First-principles data

| Compound | Space group | Case | expt. | Theory | Remark | Result |
|---|---|---|---|---|---|---|
| SrAuSn2Si | I4mm | - | - | GGA-PBEsol | - | single-crystal elastic constant C33 104.5 GPa; single-crystal elastic constant C44 35.49 GPa; isotropic Poisson ratio (VRH) 0.341; polycrystalline longitudinal sound velocity 3.649 km/s; speed of sound (shear waves, polycrystal) 1.792 km/s; elastic-constant Debye temperature T_D 207.6 K |
| Sn₂Pt₂S₂Te₅Se | Cm, #8 | - | - | GGA-PBEsol | - | formation energy -0.3 eV/atom |
| Sc₂BaSnO₆ | R3, #146 | - | - | LDA (VWN) | - | calculated smallest valence-to-conduction band gap at the same k-point 3.071 eV |
| Ga5AlP4As2 | P3m1 | - | - | MS-PBEl | - | electron effective mass 0.25 mₑ |
| zinc-blende BP | F-43m | -2.4% uniaxial strain along [001] | BP (F-43m): smallest direct gap 4.25 eV (film, photo- and electroreflectance) | HSE | - | calculated smallest valence-to-conduction band gap at the same k-point 4.076 eV; energy relative to the unstrained structure 7.065 meV atom⁻¹; stress along the uniaxial loading direction (positive for tension) -8.084 GPa |
| In₄AlN₅ | R3m, #160 | - | - | r²SCAN | without LO-TO splitting | highest phonon wavenumber at q = 0 (without LO–TO splitting) 761 cm-1 |
| Lu₅C | R3̄m, #166 | - | - | PET-OMAD-S (machine-learned potential) | without LO-TO splitting | highest phonon wavenumber at q = 0 (without LO–TO splitting) 438 cm-1 |
| TiAg | Pmma, #51 | - | TiAg (P4/mmm): volume 17.17 Å³/atom (diffraction) | rMS-RPBEl | - | volume per atom 17 Å³/atom |
| AcLaTl₂Se₄ | P2/m, #10 | - | - | HSE12s | - | volume per atom 34 Å³/atom |
| LuTl2InCl6 | R3 | - | - | mBEEF | - | electron effective mass 2.57 mₑ |
| HfSi₂C₃ | Pmm2, #25 | - | - | GGA-PBEsol | - | elastic-constant Debye temperature T_D 486.5 K |
| Y₆Cr₂InN₃ | C2/m, #12 | - | - | DFT-LDA | not the ground state | N(E) within ~0.4 eV of E_F 0.701 states/eV per atom; spin polarization near the Fermi level 2.59 %; maximum local spin moment 4.170 μB |
| ZrTaPt | P4/nmm | - | - | HSE | - | lowest optical phonon frequency at Γ (imaginary shown as negative) 54.25 cm-1 |
| InGa₃P₄ | Amm2, #38 | - | - | BLYP | - | calculated smallest valence-to-conduction band gap at the same k-point 0.974 eV |
| GeC | Ama2, #40 | - | - | rev-vdW-DF2 | - | volume per atom 17 Å³/atom |
| BAlAs₂ | Pmm2, #25 | +3% (001) biaxial strain | - | GGA-PBEsol | - | energy relative to the unstrained structure 15.88 meV atom⁻¹; mean in-plane stress σ_∥ (positive = tensile) 4.568 GPa |
| Al₆P₃SbAs₂ | Cm, #8 | - | - | MACE-MPA-0 (machine-learned potential) | - | incompressibility 81 GPa |
| Tl₂NbIO₆ | R3m, #160 | - | - | HSE06+BSE | - | lowest direct exciton binding energy 0.453 eV; E_opt (first bright exciton) 3.368 eV; refractive index at 589 nm including excitonic effects 2.494 |
| PdNi₂Ge₄ | R3̄m, #166 | - | - | r²SCAN | - | lowest optical phonon frequency at Γ (imaginary shown as negative) 78.66 cm-1 |
| Ti₃RuPt₂Fe₃Al₃ | Imm2, #44 | - | - | PBEsol+DMFT | - | highest long-lived on-site d-electron moment in the paramagnetic (PM) phase 0.469 μB; largest instantaneous d-shell magnetic moment 1.711 μB; mass enhancement m*/m 1.628 |
| KNaNb₂O₆ | Pm, #6 | -1.5% (001) biaxial strain | - | GGA-PBEsol | - | energy relative to the unstrained structure 3.955 meV atom⁻¹; mean in-plane stress σ_∥ (positive = tensile) -3.423 GPa |
| NbZr₃CN₃ | Pmm2, #25 | - | - | AM05 | doubtful: the k-mesh, or the interpolation on it, may be too coarse | N(E) within ~0.2 eV of E_F 0.329 states/eV per atom |
| Hg₅SeTe₄ | R3m, #160 | - | - | Stillinger-Weber (force field) | - | lowest optical phonon frequency at Γ (imaginary shown as negative) 21.88 cm-1 |
| Ag2CdSnS4 | Pm | - | - | DFT-LDA | - | volume per atom 23 Å³/atom |